DFT-PBEsol gives the NiRuCaSi₂(1 0 0) surface (#119) (7.9 Å thick) a WF of 4.21 eV.
hybrid DFT (HSE06) gives the Pb₂Pd(1 0 0) surface (#140) (17.2 Å thick) a WF of 3.87 eV.
DFT (r2SCAN) predicts that the Ga₅Mg(0 1 0) surface (#12) (8.0 Å thick) has a WF of 4.27 eV.
r2SCAN+SOC predicts that the B11 AgTi(1 0 1) surface (#129) (5.4 Å thick) has a WF of 3.88 eV.
DFT-PBEsol predicts that the AlMn₄C₂As(112̄0) surface (#187) (4.4 Å thick) has a WF of 4.61 eV.
MS-B86bl predicts that the Ti₅Sb₃(1 0 1) surface (#140) (12.0 Å thick) has a WF of 3.87 eV.
hybrid DFT (HSE06) gives the ZrNiGeAs(1 0 0) surface (#129) (7.4 Å thick) a WF of 4.52 eV.
DFT (r2SCAN) gives the (11-20) surface of VFe4AlSi2 (R-3m) (9.8 Å film) a WF of 4.85 eV.
DFT (LDA) gives the IrSbAs(0 0 1) surface (#14) (11.7 Å thick) a WF of 4.87 eV.
hybrid DFT (HSE06) gives a (001) thin film of AlCu₂ (film thickness ca. 8 Å, {0001} surface in the underlying hexagonal setting, Sn substitution at the outermost Al positions) a WF of 4.24 eV.
r2SCAN+SOC gives the (100) surface of LaZnRhGe2 (I-4m2) (4.2 Å film) a WF of 3.62 eV.
r2SCAN+SOC gives the Cu₇Pd₂(112̄0) surface (#162) (4.5 Å thick) a WF of 4.69 eV.
hybrid DFT (HSE06) predicts that the (0001) surface of MgAg3 (P63/mmc) (9.5 Å film) (remark: doubtful) has a WF of 4.27 eV.
DFT-PBEsol predicts that a (10-10) film of Ca3MnGa3Ge2 (about 12 Å thick (on the ordered crystal's own axes), with Mg for the outermost Ca) has a WF of 4.01 eV.
rev-vdW-DF2 gives the (100) surface of Hf2MoZn2 (Cmmm) (7.3 Å film) a WF of 4.03 eV.
DFT-PBEsol predicts that the InMgCa(0 0 1) surface (#62) (8.7 Å thick) has a WF of 3.20 eV.
DFT (LDA) gives the InPu(1 1 0) surface (#123) (8.8 Å thick) a WF of 3.95 eV.
HSE12s gives the (101) surface of Rh5Zn (P4/mmm) (5.2 Å film) a WF of 4.70 eV.
mBEEF gives the Al₂SrBa(1 0 0) surface (#63) (9.0 Å thick) a WF of 3.07 eV.
r2SCAN+SOC gives the (010) surface of SrLaAu3 (Cmcm) (14.3 Å film) (remark: doubtful) a WF of 2.65 eV.
hybrid DFT (HSE06) predicts that the (11-20) surface of PtAg3 (R-3m) (8.4 Å film) has a WF of 4.16 eV.
hybrid DFT (HSE06) gives the Al₃ZnSr₂(0 1 0) surface (#8) (7.0 Å thick) a WF of 3.07 eV.
DFT (LDA) predicts that the (001) surface of rock-salt TaC (Fm-3m) (6.7 Å film) has a WF of 3.93 eV. Experiment gives it a work function of 4.3 eV ((001) face, experiment quoted from Aizawa).
optB88-vdW gives the V₃C(0 1 0) surface (#63) (12.6 Å thick) a WF of 3.89 eV.